Calculated properties

At the DFT-r2SCAN level, spinel Al2MgSe4 shows a calculated Eg of 2.19 eV.
At the PBE+rVV10L level, cubic SbSn (space group No. 225) (with the lattice vectors of SnAs) (remark: doubtful) shows a density of states within about 0.2 eV of the Fermi energy of 0.344 states/eV per atom.
At the PET-MAD-S 1.6 (machine-learned potential) level, tetragonal BaCu2S2 (space group No. 139) (-3% isotropic strain within the (001) plane) shows a Tr(κL)/3 at 300 K of 2.573 W/m·K, an in-plane (⊥ c) lattice thermal conductivity at 300 K of 2.669 W/m·K, a κL along the c axis at 300 K of 2.382 W/m·K and an average lattice thermal conductivity of the isotopically pure crystal at 300 K of 2.591 W/m·K. Measurements on unstrained BaCu2S2 (I4/mmm) find a thermal conductivity of 0.86 W/(m K) (polycrystal, 295 K, laser flash).
At the DFT (LDA) level, CaGaO (space group P4/nmm) (remark: doubtful) shows a density of states within about 0.2 eV of the Fermi energy of 0.163 states/eV per atom.
At the DFT (LDA) level, cubic Na3Sb shows a hole conductivity effective mass (directional harmonic mean) of 0.170 m0, a GH of 13.10 GPa, a modulus of elasticity (Hill average) of 33.66 GPa, a second-order elastic constant C11 of 30.73 GPa and a second-order elastic constant C12 of 23.77 GPa.
According to EAM (force field), D03 AlCu3 (+2.4% biaxial strain parallel to (001), zero out-of-plane strain) has a lowest zone-center optical phonon frequency (negative if imaginary) of 178.8 cm^-1.
At the PET-OMAD-S (machine-learned potential) level, cubic Cl2Pb (space group No. 225) shows a K0 of 43 GPa. Measurements on Cl2Pb (Pnma) find a bulk modulus of 34 GPa.
At the PET-MAD-S 1.6 (machine-learned potential) level, tetragonal Pt2Si (-3% isotropic strain within the (001) plane) shows a lowest zone-center optical phonon frequency (negative if imaginary) of 116.4 cm^-1.